Simulation summary

With DFT (r2SCAN), we obtain for the (14-50) surface of Fe7CoRh6 (space group R-3) an E_vac − EF of 4.73 eV.

With DD-RSH-CAM, we obtain for BPS4 (space group P-42c, #112) a calculated smallest vertical gap relative to the band gap Eg, both from DD-RSH-CAM of 0.10 eV.

Calculations on a (3-1-21)-oriented Cr6Ni6BaGeO18 surface (space group R-3, #148) with DFT (r2SCAN) yield a surface formation energy of 1.41 J/m2.

Calculations on MoV2O8 (space group P-1, #2) (no spin) with r²SCAN+rVV10 yield a volume per atom of 13.1 Å3/atom. As measured, MoV2O8 (Cmm2) has a volume of 13.18 Å³/atom (diffraction).

With r²SCAN+U, we obtain for FeIn2AlO6 (space group Pmmn) a K0 of 197 GPa.

Calculations on Nb3As4 (space group C2/m, #12) with r²SCAN+rVV10 yield a net magnetic moment μ of 0.00 μB per atom.

With r²SCAN+U+rVV10, we obtain for AgV5O13 (space group C2/m) (no spin) a formation energy per atom of -2.11 eV/atom.

Calculations on CrTiSi2 (space group Pmn21, #31) with DFT (r2SCAN) yield a volume per atom of 13.9 Å3/atom.

With r²SCAN+rVV10, we obtain for InHgAu2 (space group Pmmn, #59) a volume per atom of 22.0 Å3/atom.

Calculations on OsTi2O6 (space group P21/c, #14) with r²SCAN+U yield a shear modulus of elasticity of 95 GPa and an elastic modulus (E) of 253 GPa.

Calculations on Sn5GaSr (space group P3m1, #156) with DFT (r2SCAN) yield a theoretical density of 5.50 g cm⁻³, a formation energy ΔEcp relative to the most competing phases of 12 meV/atom, a cohesive energy Ec of 3.26 eV/atom and a N(EF) of 0.07 per eV per atom.

Calculations on HgZn4Se5 (space group P21) with HSE06, with r²SCAN's spin-orbit correction yield a calculated cell absorber Eg of 1.76 eV.

With r²SCAN+rVV10, we obtain for ScAuTe3 (space group Pnma, #62) a net magnetic moment μ of 0.00 μB per atom.

With DFT (r2SCAN), we obtain for Cu2WScC (space group C2/m, #12) a calculated energy band gap of 0.00 eV.

With DFT (r2SCAN), we obtain for the (221) surface of B2 TiCo (space group Pm-3m) a surface formation energy of 2.63 J/m2.

Calculations on MnGeS3 (space group C222, #21) with r²SCAN+rVV10 yield a volume per atom of 22.0 Å3/atom.

Calculations on Tl4SiO4 (space group I-4, #82) with hybrid DFT (HSE06) yield a calculated energy band gap of 2.96 eV.

Calculations on ordered Co2Ge0.5Si0.5 (space group Pmn21, #31) with the RPA on the volume (on r²SCAN's orbitals) yield a V0 (RPA) of 11.25 Å3/atom.

With DFT (r2SCAN), we obtain for Cr5Te6 (space group P-31m, #162) a volume per atom of 24.6 Å3/atom.

With DFT (r2SCAN), we obtain for the (110) surface of Ti2Fe3Al (space group Cmcm) a surface formation energy of 2.24 J/m2.

Calculations on TcMoP2 (space group P-6m2, #187) with DFT-PBEsol yield a shear modulus of elasticity of 108 GPa and an elastic modulus (E) of 283 GPa.

With DFT (r2SCAN), we obtain for Sn3In2RuNb (space group P-421m, #113) a formation energy per atom of -0.05 eV/atom.

Calculations on ordered MgTe0.25Se0.75 (space group R3m, #160) with hybrid DFT (HSE06) yield a calculated minimum direct energy gap of 2.46 eV.

With r²SCAN+U+rVV10, we obtain for VCrF7 (space group P-1, #2) a calculated minimum direct energy gap of 1.59 eV.

With DFT (r2SCAN), we obtain for Mn3VZr2 (space group P63/mmc, #194) a shear modulus of elasticity of 62 GPa and an elastic modulus (E) of 148 GPa.

Calculations on ZnAg2O4 (space group Fd-3m, #227) with DFT (r2SCAN) yield a maximum on-site magnetic moment of 0.74 Bohr magnetons, a magnetic polarization J of 0.53 T, an absolute value of the spin polarization at EF of 57 % and an energy change from FM to the most stable non-FM ordering of 7.2 meV per magnetic atom.

With DFT (r2SCAN), we obtain for cubic BaCl2 a theoretical density of 3.50 g cm⁻³ and a cohesive energy Ec of 4.50 eV/atom. When BaCl2 (Pnma) is measured, the density is 3.86 g/cm³ (anhydrous) and the cohesive energy is 4.42 eV per atom (heats of formation).

With DFT (r2SCAN), we obtain for Ca4Y2Mn3Al9 (space group P-3m1) a volume per atom of 20.9 Å3/atom.

With DFT (r2SCAN), we obtain for a (111)-oriented MnMo3 surface (space group P4/mmm, #123) a surface formation energy of 2.94 J/m2.

With DFT (r2SCAN), we obtain for a (011)-oriented BeOsSi surface (space group Pnma, #62) a surface formation energy of 2.61 J/m2.

With DFT (r2SCAN), we obtain for Ir3Fe (space group P63/mmc, #194) a volume per atom of 13.8 Å3/atom.

With r²SCAN+rVV10, we obtain for HfAl2Te5 (space group P21/m, #11) a net magnetic moment μ of 0.00 μB per atom.